Simulation summary

formula	space group	system	method	remark	result	measured
Ru$_{2}$Co$_{3}$Si$_{10}$	No. 166	-	PET-OMat-S (machine-learned potential)	-	lowest optical phonon at the zone centre (negative if imaginary) 61.35 cm⁻¹	-
ZrO$_{2}$ (zirconium oxide)	-	two-dimensional crystal	optB88-vdW	-	electron affinity 3.68 eV	-
ordered Si$_{0.5}$Sn$_{0.5}$	No. 8	under uniaxial strain of -0.75% in the [010] direction	GFN1-xTB (tight binding)	-	volume 26.7 Å³ per atom	-
ordered Ga$_{0.5}$Al$_{0.5}$P	No. 115	(110) biaxial strain, ε = +1.2%	GFN1-xTB (tight binding)	-	energy relative to the unstrained cell 1.951 meV/atom; mean in-plane stress, positive in tension 1.192 GPa	-
Al$_{3}$As$_{2}$Sb	No. 156	-	PET-MAD-S 1.6 (machine-learned potential)	-	volume 25.0 Å³ per atom	-
WMo$_{3}$S$_{4}$Se$_{4}$	No. 156	(0001) plane strained biaxially by +2%, remaining dimensions unchanged	GFN1-xTB (tight binding)	doubtful: it relaxed to a cell whose proportions differ from the given one's by over 8%	hole mass (harmonic mean over directions) 1.224 m_e; energy relative to the unstrained cell 8.221 meV/atom; mean in-plane stress, positive in tension 3.422 GPa	-
Ge4SSeTe2	Pm	-	r²SCAN+rVV10	-	shortest distance from Te to its first shell of neighbours 2.725 Å; longest distance from Te to its first shell of neighbours 2.757 Å	-
ordered Hf$_{0.4}$Ti$_{0.6}$O$_{2}$	No. 12	-	DFT-PBEsol	-	hole mass (harmonic mean over directions) 0.738 m_e	-
MgHfSi$_{2}$O$_{7}$	No. 5	under uniaxial strain of +3% in the [010] direction	DFT-PBE	-	lattice constant a 6.523 Å; lattice constant b 8.748 Å; lattice constant c 4.706 Å; density 4.729 g/cm³; mean distance to the nearest neighbour 1.723 Å; shortest distance from Hf to its first shell of neighbours 2.061 Å	-
Nb$_{3}$CrSe$_{6}$	No. 182	-	DFT-PBE	-	density of states within about 0.4 eV of the Fermi level 0.281 states/eV per atom; spin polarisation near the Fermi level 69.62 %; largest spin moment on one atom 3.268 μB	-
VMoP$_{2}$	No. 156	-	DFT (LDA)	-	formation energy -0.84 eV per atom	-
Hf2ZrTi3H6	Pm	-	LDA (VWN)	-	density of states within about 0.4 eV of the Fermi level 0.622 states/eV per atom	-
FePtPd$_{2}$Ni$_{4}$	No. 25	(010) biaxial strain, ε = +0.5%	DFT-PBEsol	-	longest distance from Pt to its first shell of neighbours 2.735 Å; strain normal to the (010) plane -0.589 %	-
InNbO4	Cmmm	-	DFT-PBE	-	calculated smallest direct gap 2.098 eV	-
SnS$_{2}$ (tin(IV) sulfide)	-	two-dimensional crystal, +2% uniaxial strain along the shortest lattice vector	MACE-MPA-0 (machine-learned potential)	without LO-TO splitting	highest zone-center phonon 315 cm⁻¹	-
CaMgSc$_{4}$Se$_{8}$	No. 216	-	PET-OMat-S (machine-learned potential)	-	bulk modulus 54 GPa	-
Si2N2O	Cmc21	-	DFT (LDA)	-	volume 11.8 Å³ per atom	volume 11.70 Å³/atom (diffraction)
dyscrasite (Ag$_{3}$Sb)	No. 25	(100) plane strained biaxially by +2%, remaining dimensions unchanged	DFT-PBE	doubtful	mean Fermi velocity 8.120 10⁵ m/s; energy relative to the unstrained cell 7.981 meV/atom	-
ZrN (zirconium mononitride)	No. 194	-	DFT (LDA)	-	density of states within about 0.2 eV of the Fermi level 0.259 states/eV per atom	-
PdAu3Sn	P3m1	-2.25% biaxial strain in the (0001) plane, other dimensions held	PET-OMAD-S (machine-learned potential)	-	energy relative to the unstrained cell 18.36 meV/atom; mean in-plane stress, positive in tension -7.291 GPa	-
Sb4PI	P4mm	-	rev-vdW-DF2	-	formation energy 0.12 eV per atom	-
ScPb$_{2}$NbO$_{6}$	No. 25	under uniaxial strain of -1.6% in the [010] direction	DFT-r2SCAN	doubtful	lattice constant c 4.346 Å; shortest distance from Nb to its first shell of neighbours 1.811 Å	-
CdSn4S5	I4/mmm	-	SevenNet-l3i5 (machine-learned potential)	without LO-TO splitting	highest zone-center phonon 229 cm⁻¹	-
CaCu5-type SrCu$_{5}$	-	(0001) biaxial strain, ε = +1.5%	AM05	-	density of states within about 0.2 eV of the Fermi level 0.466 states/eV per atom; energy relative to the unstrained cell 2.660 meV/atom; mean in-plane stress, positive in tension 1.969 GPa	-
Zr$_{2}$Nb$_{2}$CrC$_{5}$	No. 166	-	PET-OMat-S (machine-learned potential)	-	lowest optical phonon at the zone centre (negative if imaginary) 102.0 cm⁻¹	-
TiVO$_{4}$	No. 119	(110) biaxial strain, ε = -1.2%	PET-OMat-S (machine-learned potential)	-	volume 11.5 Å³ per atom	-
TiO$_{2}$ (titania)	No. 180	-	SevenNet-l3i5+D3(BJ) (machine-learned potential)	-	volume 19.9 Å³ per atom	TiO2 (P42/mnm): volume 10.41 Å³/atom (diffraction)
NbSSe	P-3m1	P-3m1 order with 15% unlike pairs	GFN1-xTB (tight binding)	-	volume 16.7 Å³ per atom	-
monoclinic Al2 Ga1 In1 O6	Cm	-	PBE+D2	-	calculated band gap 2.68 eV	-
HfCu	No. 187	in the unit cell of TiCu	SCAN	-	calculated band gap 0.00 eV	-
AuBe5-type ZrNi5	F-43m	-	DFT-PBE	-	volume 12.6 Å³ per atom	-
rock-salt vanadium monocarbide	No. 225	(001) biaxial strain, ε = -1.6%	PET-MAD-S 1.6 (machine-learned potential)	without LO-TO splitting	highest zone-center phonon 569 cm⁻¹	-